First-principles data

G0W0@HSE06 run on hexagonal BaPtO₃ (P6₃mc) finished: minimum direct G0W0 band gap (HSE06 starting point) = 4.56 eV, smallest vertical gap relative to the band gap Eg, both from HSE06-based G₀W₀ = 0.00 eV
r²SCAN+rVV10 run on cubic Pb₃SiTe₄ (Pm3̄m) finished: K0 = 46 GPa
HSE06+D3 run on orthorhombic TlTaS₃ (Pnma) finished: mean atomic volume = 22.0 Å³ per atom [experiment: volume = 22.97 Å³/atom (diffraction)]
r²SCAN run on CaCu2Zn9 (I41/amd) finished: formation enthalpy = -0.22 eV/atom
r²SCAN+rVV10 run on ZnBe3Te4 (P-43m), (210) surface finished: E_surf = 0.69 J m⁻²
r²SCAN run on rock-salt CaS finished: formation enthalpy = -2.46 eV/atom [experiment: formation enthalpy = -113.8 kcal/mol, or -2.467 eV/atom (298 K)]
r²SCAN+DMFT at 600 K with a fixed double counting, paramagnetic run on tetragonal GdFeSi (P4/nmm) finished: Eg (DMFT, paramagnetic) = 0.0 eV, largest equal-time local moment along one axis in DMFT = 2.00 μ_B, largest screened local moment along one axis from paramagnetic DMFT = 1.03 μ_B
r²SCAN run on orthorhombic CuRuO₄ (Cmmm), (131)-oriented surface finished: E_surf = 0.64 J m⁻²
r²SCAN run on orthorhombic BiNbO₄ (Pnna) finished: magnetic moment per atom = 0.00 Bohr magnetons per atom
r²SCAN run on trigonal SrCd₂P₂ (P3̄m1) finished: magnetic moment per atom = 0.00 Bohr magnetons per atom
r²SCAN run on Sr4CoNbO8 (Cmmm) finished: formation enthalpy = -2.86 eV/atom
r²SCAN run on cubic MgO (Pm3̄m), (100)-oriented surface (remark: perhaps lowered by a distortion) finished: E_surf = 4.12 J m⁻² [experiment: MgO (NaCl structure, Fm-3m): surface energy = 1.2 J/m² ((100) face, cleavage)]
r²SCAN run on trigonal Y₃C₂ (P3̄m1) finished: mean atomic volume = 21.3 Å³ per atom
r²SCAN run on Al2GeO5 (Cmcm) finished: mean atomic volume = 9.8 Å³ per atom
r²SCAN+rVV10 run on orthorhombic Ho₃O₄Cl (Cmcm), (110)-oriented surface finished: E_surf = 1.07 J m⁻²
r²SCAN+rVV10 run on rhombohedral CdInSbTe (R3m) finished: K0 = 44 GPa